First-principles data

At the PET-OMat-S (machine-learned potential) level, In2AsAlN4 (Pm) (remark: without LO-TO splitting) shows a maximum zone-center phonon frequency (no LO-TO splitting) of 747 1/cm.
At the PBEsol level, Mg2ZnO3 (P-3m1) (+0.75% biaxial strain in the (0001) plane) (remark: without LO-TO splitting) shows a maximum zone-center phonon frequency (no LO-TO splitting) of 606 1/cm.
At the Stillinger-Weber (force field) level, wurtzite mercury telluride (P63mc) (+1.5% biaxial strain in the (11-20) plane, other dimensions held) (remark: without LO-TO splitting) shows a maximum zone-center phonon frequency (no LO-TO splitting) of 166 1/cm. In experiments on HgTe (zinc blende, F-43m), the highest zone-centre phonon is 116 cm⁻¹ (film, 1.5 K, resonant Raman scattering).
At the AM05 level, BaPbPI (Pmm2) (remark: without LO-TO splitting) shows a maximum zone-center phonon frequency (no LO-TO splitting) of 259 1/cm.
According to PBE, zinc-blende AlP (F-43m) (remark: without LO-TO splitting) has a maximum zone-center phonon frequency (no LO-TO splitting) of 427 1/cm. Experiment gives it a zone-centre TO phonon of 439.4 cm⁻¹ (zincblende, single crystal).
According to PBEsol, TiSiC2 (P3m1) (remark: without LO-TO splitting) has a maximum zone-center phonon frequency (no LO-TO splitting) of 804 1/cm.
According to PBEsol, MgZnSe2 (P3m1) (remark: without LO-TO splitting) has a maximum zone-center phonon frequency (no LO-TO splitting) of 292 1/cm.
According to PET-MAD-S 1.6 (machine-learned potential), cadmium tin nitride (R3m) (remark: without LO-TO splitting) has a maximum zone-center phonon frequency (no LO-TO splitting) of 677 1/cm.
At the PET-OMat-S (machine-learned potential) level, TaNbS5 (Amm2) (remark: without LO-TO splitting) shows a maximum zone-center phonon frequency (no LO-TO splitting) of 390 1/cm.
At the SevenNet-l3i5 (machine-learned potential) level, SiGe (R-3m) (+2% biaxial strain in the (0001) plane, other dimensions held) (remark: without LO-TO splitting) shows a maximum zone-center phonon frequency (no LO-TO splitting) of 433 1/cm. Experiment gives Si0.5Ge0.5 (diamond-type random alloy, Fd-3m) a highest zone-centre phonon of 490 cm⁻¹ (film, 300 K, Raman scattering).
According to PET-OMAD-S (machine-learned potential), MgCdSTe (P3m1) (+2% biaxial strain in the (0001) plane) (remark: without LO-TO splitting) has a maximum zone-center phonon frequency (no LO-TO splitting) of 334 1/cm.
At the PBE+D3 level, MgHgZn2Te4 (P-4m2) (-2.25% uniaxial strain along [100]) (remark: without LO-TO splitting) shows a maximum zone-center phonon frequency (no LO-TO splitting) of 291 1/cm.
According to MACE-MPA-0 (machine-learned potential), Zn3S2Se (I-4m2) (remark: without LO-TO splitting) has a maximum zone-center phonon frequency (no LO-TO splitting) of 297 1/cm.
At the PBE+D3(BJ) level, Ga2AlAs3 (P3m1) (remark: without LO-TO splitting) shows a maximum zone-center phonon frequency (no LO-TO splitting) of 370 1/cm.
At the LDA level, Pb4SSe3 (Pmm2) (remark: doubtful; without LO-TO splitting) shows a maximum zone-center phonon frequency (no LO-TO splitting) of 174 1/cm.
At the PBEsol level, tetragonal PbTiO3 (P4mm) (-3% biaxial strain in the (001) plane) (remark: without LO-TO splitting) shows a maximum zone-center phonon frequency (no LO-TO splitting) of 734 1/cm. Experimentally, unstrained PbTiO3 (tetragonal, P4mm) has a highest zone-centre phonon of 794 cm⁻¹ (single crystal, A1(LO3) mode, Raman).